{"formula": "triclinic Cu₄ZnSn intermetallic", "sg": "P-1", "xc": "PBEsol", "remark": "doubtful: it relaxed to a cell whose proportions differ from the given one's by over 8%", "density of states within about 0.2 eV of the Fermi energy [states/eV per atom]": 0.261}
{"formula": "L21 Co₂GaTi", "xc": "AM05+SOC", "calculated energy band gap [eV]": 0.00}
{"formula": "monoclinic B₄N₂PSb", "sg": "Cm", "case": "-1% (100) biaxial strain", "xc": "r²SCAN+rVV10", "maximum first-shell B–neighbour separation r_max [angstrom]": 1.539, "strain perpendicular to the (100) plane [%]": 0.962}
{"formula": "Ga3N2P", "sg": "R3", "xc": "optB88-vdW", "remark": "doubtful: the gap is so narrow that the bands may be crossed or inverted", "calculated Eg (direct) [eV]": 0.115}
{"formula": "cubic manganese iron rhodium germanide (MnFeRhGe)", "sg": "F-43m", "xc": "HSE06", "remark": "doubtful: the run may have ended in a false, metastable or unconverged electronic or spin state", "magnetization M [μB/atom]": 1.68}
{"formula": "monoclinic lanthanum molybdenum carbide (La₂Mo₂C₃)", "sg": "C2/m", "case": "-1.5% (100) biaxial strain", "xc": "SevenNet-0 (machine-learned potential)", "E(ε) − E(0) [meV/atom]": 2.791, "average in-plane stress (tensile positive) [GPa]": -1.888}
{"formula": "HfSnSi2O8", "sg": "I-4m2", "xc": "SevenNet-l3i5+D3(BJ) (machine-learned potential)", "elastic stiffness constant C44 [GPa]": 88.73, "polycrystalline Poisson's ratio ν (Hill average)": 0.306, "polycrystalline longitudinal sound velocity [km/s]": 7.413, "isotropic aggregate VS [km/s]": 3.922, "Debye characteristic temperature from elastic data [K]": 590.0}
{"formula": "ζ′-Au₅Sn", "xc": "r²SCAN", "atomic volume [A^3/atom]": 18.4, "expt.": "volume 17.88 Å³/atom (diffraction)"}
{"formula": "cubic ruthenium iridium germanide (RuIr₂Ge)", "sg": "Fm-3m", "xc": "WC", "density of states within about 0.2 eV of the Fermi energy [states/eV per atom]": 1.758, "Fermi velocity averaged over the Fermi surface [10⁵ m/s]": 2.187, "DOS spin polarization near EF [%]": -37.12, "largest on-site spin moment [μ_B]": 0.787}
{"formula": "tetragonal Pt₃Ni intermetallic", "sg": "P4/mmm", "case": "uniaxial strain ∥ [001]: +1.6%, transverse dimensions constant", "xc": "PBEsol+SOC", "density of states within about 0.2 eV of the Fermi energy [states/eV per atom]": 1.541, "largest on-site spin moment [μ_B]": 0.657, "maximum magnitude of the site-projected orbital moment [μ_B]": 0.050}
{"formula": "tetragonal magnesium manganese oxide (Mg₇MnO₈)", "sg": "P4/mmm", "case": "uniaxial strain ∥ [110]: +1%, transverse dimensions constant", "xc": "HSE06+BSE", "exciton binding energy (lowest direct state) [eV]": 0.846, "reflectivity at 589 nm [%]": 7.799, "589 nm refractive index": 1.775}
{"formula": "SnS2", "sg": "R-3m", "xc": "TASK", "effective mass of electrons [m_0]": 0.54}
{"formula": "orthorhombic AgCuHf₂K₂S₆", "sg": "Amm2", "xc": "r²SCAN", "unit-cell edge length a [angstrom]": 9.902, "lattice parameter b [angstrom]": 3.757, "unit cell dimension c [angstrom]": 14.20, "density [g/cm³]": 5.025, "average nearest-neighbor distance ⟨dNN⟩ [angstrom]": 2.535}
{"formula": "hexagonal AlCOY", "sg": "P6₃mc", "xc": "PBEsol", "effective mass of electrons [m_0]": 0.47}
{"formula": "Se₃Sn₄Te", "case": "two-dimensional (2D) nanosheet, +2.25% in-plane biaxial strain", "xc": "PBEsol", "E(ε) − E(0) [meV/atom]": 8.627, "mean in-plane stress (σxx + σyy)/2 (negative in compression) [N/m]": 1.249}
{"formula": "trigonal scandium indium aluminum nitride (ScInAl₂N₄)", "sg": "P3m1", "case": "-3% [0001] uniaxial strain", "xc": "PBEsol", "total (electronic + ionic) dielectric constant": 11.0}
{"formula": "Zr4IrZn3", "sg": "Pmmm", "xc": "optB88-vdW", "calculated energy band gap [eV]": 0.00}
{"formula": "monoclinic Al₅As₂GaP₄", "sg": "Cm", "case": "+1% (001) biaxial strain", "xc": "LDA", "effective mass of electrons [m_0]": 0.24}
{"formula": "hexagonal MnSe (manganese selenide)", "sg": "P6₃/mmc", "xc": "r²SCAN", "remark": "not the ground state; doubtful: it relaxed to a cell whose proportions differ from the given one's by over 8%", "magnetization M [μB/atom]": 2.50}
{"formula": "K2NiF4-type dicalcium silicate", "case": "at 16 GPa", "xc": "PBEsol", "calculated Eg (direct) [eV]": 5.056}
{"formula": "hexagonal tantalum chromium aluminum carbide (Ta₂Cr₂AlC₃)", "sg": "P6₃/mmc", "case": "-0.5% (0001) biaxial strain", "xc": "PET-OMat-S (machine-learned potential)", "atomic volume [A^3/atom]": 11.5}
{"formula": "pyrite palladium diselenide", "xc": "PBEsol", "polycrystalline shear modulus in the Voigt-Reuss-Hill approximation [GPa]": 24.07, "VRH Young's modulus [GPa]": 66.70, "elastic stiffness constant C11 [GPa]": 123.2, "elastic stiffness constant C12 [GPa]": 83.84, "elastic stiffness constant C44 [GPa]": 27.52, "polycrystalline Poisson's ratio ν (Hill average)": 0.385}
{"formula": "orthorhombic scandium tin bromide (ScSnBr₅)", "sg": "Immm", "xc": "EV93", "calculated energy band gap [eV]": 1.96}
{"formula": "tetragonal CsCd₄Bi₃ intermetallic", "sg": "P4/mmm", "case": "+2.4% [110] uniaxial strain", "xc": "PBEsol", "density of states within about 0.2 eV of the Fermi energy [states/eV per atom]": 0.224, "E(ε) − E(0) [meV/atom]": 0.931, "applied uniaxial stress (σ > 0 for tension) [GPa]": 0.420}
{"formula": "monoclinic Hg₅Mg₂S₅Se₂", "sg": "Cm", "xc": "PET-OMat-S (machine-learned potential)", "ΔHf [eV/atom]": -0.49}
{"formula": "VTaFe4", "sg": "F-43m", "xc": "PBEsol", "remark": "doubtful; without LO-TO splitting", "ω_max(Γ) [1/cm]": 373}
{"formula": "hexagonal PtSSe", "sg": "P6₃mc", "case": "same cell size and shape as HfSSe", "xc": "SCAN+rVV10", "harmonic mean of the directional hole effective masses [m_0]": 1.159}
{"formula": "rhombohedral cadmium hafnium titanium oxide (Cd₂HfTiO₆)", "sg": "R3", "case": "+3% [0001] uniaxial strain", "xc": "HSE06", "effective mass of electrons [m_0]": 0.69}
{"formula": "orthorhombic VOF₂ (vanadium oxydifluoride)", "sg": "Imm2", "case": "udud magnetic order", "xc": "LDA", "magnetization M [μB/atom]": 0.00}
{"formula": "tetragonal Fe₃Pb intermetallic", "sg": "P4mm", "xc": "PBEsol", "remark": "not the ground state; doubtful: it relaxed to a cell whose proportions differ from the given one's by over 8%", "atomic volume [A^3/atom]": 14.1}
{"formula": "tetragonal Ir₅Cu intermetallic", "sg": "P4/mmm", "xc": "LDA", "density of states within about 0.2 eV of the Fermi energy [states/eV per atom]": 0.878}
{"formula": "tetragonal LuMn₂Sn₂ intermetallic", "sg": "I4/mmm", "xc": "rev-vdW-DF2", "remark": "not the ground state", "magnetization M [μB/atom]": 0.00}